Rb₂SeCl₄ (space group #123)
functional: r2SCAN+rVV10
CBM effective mass: 0.81 m₀

intermetallic MoTcRh₂ (space group #123)
functional: r2SCAN
magnetic moment: 0.12 μ_B/atom

YbYSn4 (space group Amm2)
functional: r2SCAN
e-ph-limited resistivity at 300 K, minimised over current direction: 19.69 μΩ·cm
maximum-to-minimum directional resistivity ratio: 1.82
electrical resistivity due to phonon scattering at 77 K, calculated with Ziman's formula and the r2SCAN functional: 5.68 μΩ·cm
r2SCAN phonon-limited TCR at 300 K: 0.344 % per K
τ_Drude (300 K, r2SCAN): 7.6 fs
ħω_p (r²SCAN): 4.87 eV

sodium barium phosphide NaBaP (space group #189)
functional: HSE06
heat of formation: -0.90 eV per atom

antifluorite Li₂Se
functional: r2SCAN+rVV10
magnetic moment: 0.00 μ_B/atom

LiVN2 (space group R-3m)
functional: HSE06
computed minimum direct energy gap: 0.27 eV

γ''-Ni₃Nb (space group #139), compare: structure
functional: LDA against the same structure
relative energy ΔE_LDA with respect to the trial's reported lower-energy structure: 9 meV per atom

1T-TaTe₂ (space group #164)
functional: r2SCAN+rVV10
atomic volume: 27.3 Å³ per atom
measured: TaTe2 (C2/m): volume 26.32 Å³/atom (diffraction)